## trigonal MoRuSi4C6 [P3m1, No. 156]
r²SCAN results
remark: without LO-TO splitting
ω_max(Γ): 816 1/cm

## orthorhombic zinc sulfide [Pmmn, No. 59]
GGA-PBEsol results
remark: without LO-TO splitting
ω_max(Γ): 374 1/cm
lab value: ZnS (F-43m): highest zone-centre phonon = 278 cm⁻¹ (at 16 K, by Raman scattering)

## TiWAl [I4mm]
GGA-PBEsol results
remark: without LO-TO splitting
ω_max(Γ): 341 1/cm

## MoSi2-type Au2Al
EAM (force field) results
remark: without LO-TO splitting
ω_max(Γ): 225 1/cm

## monoclinic AlB3N3As [Pm, No. 6]
SevenNet-l3i5 (machine-learned potential) results
remark: without LO-TO splitting
ω_max(Γ): 941 1/cm

## rhombohedral Ga2Hf5C3 [R-3m, No. 166], at 4 GPa
r²SCAN results
remark: without LO-TO splitting
ω_max(Γ): 639 1/cm

## monoclinic NiPdTe4 [P2/m, No. 10], +4.5% shear strain between [001] and [010]
r2SCAN+D3(BJ) results
remark: without LO-TO splitting
ω_max(Γ): 217 1/cm

## orthorhombic Ga2BaSe2Te2 [Cccm, No. 66]
GGA-PBEsol results
remark: without LO-TO splitting
ω_max(Γ): 258 1/cm

## hexagonal Al5NiY3 [P-62m, No. 189]
SevenNet-0 (machine-learned potential) results
remark: without LO-TO splitting
ω_max(Γ): 288 1/cm

## tetragonal TaTiBa2O6 [P4/mmm, No. 123]
PET-OMAD-S (machine-learned potential) results
remark: without LO-TO splitting
ω_max(Γ): 605 1/cm

## orthorhombic La2P [Pnnm, No. 58]
PET-OMat-S (machine-learned potential) results
remark: without LO-TO splitting
ω_max(Γ): 253 1/cm

## rhombohedral Al3In4P2Sb5 [R3m, No. 160], on the lattice of In4Al3As2Sb5
GGA-PBEsol results
remark: without LO-TO splitting
ω_max(Γ): 398 1/cm

## tetragonal Sn2C [I-4m2, No. 119]
HSE results
remark: without LO-TO splitting
ω_max(Γ): 642 1/cm

## tetragonal ordered In0.5Al0.5P [I-42d, No. 122]
r²SCAN results
remark: without LO-TO splitting
ω_max(Γ): 439 1/cm

## triclinic Bi3SbS4Br4 [P1, No. 1], -1.2% biaxial strain in the (100) plane
HSE06+D3(BJ) results
remark: without LO-TO splitting
ω_max(Γ): 333 1/cm

## BaSeBr [Immm], -3% uniaxial strain along [010]
GGA-PBEsol results
remark: without LO-TO splitting
ω_max(Γ): 267 1/cm

## tetragonal CuCsI2 [P4/nmm, No. 129]
PET-MAD-S 1.6 (machine-learned potential) results
remark: without LO-TO splitting
ω_max(Γ): 156 1/cm

## tetragonal La2Mg3Ba [P4/mmm, No. 123], -4.5% uniaxial strain along [110]
AM05 results
remark: without LO-TO splitting
ω_max(Γ): 220 1/cm

## orthorhombic AlCuW2 [Pmmm, No. 47]
GGA-PBEsol results
remark: without LO-TO splitting
ω_max(Γ): 355 1/cm

## tetragonal PdHf5 [P4/mmm, No. 123]
r²SCAN results
remark: without LO-TO splitting
ω_max(Γ): 146 1/cm

## tetragonal Zn2Co3Ta [P4/mmm, No. 123]
r²SCAN results
remark: doubtful; without LO-TO splitting
ω_max(Γ): 229 1/cm

## trigonal Al2SrC2 [P-3m1, No. 164], -1% biaxial strain in the (0001) plane
GGA-PBEsol results
remark: without LO-TO splitting
ω_max(Γ): 583 1/cm

## tetragonal Zn2MgS3 [P-4m2, No. 115]
GGA-PBEsol results
remark: without LO-TO splitting
ω_max(Γ): 407 1/cm

## AgCuHgSiTe4 [I-4]
r²SCAN results
remark: without LO-TO splitting
ω_max(Γ): 342 1/cm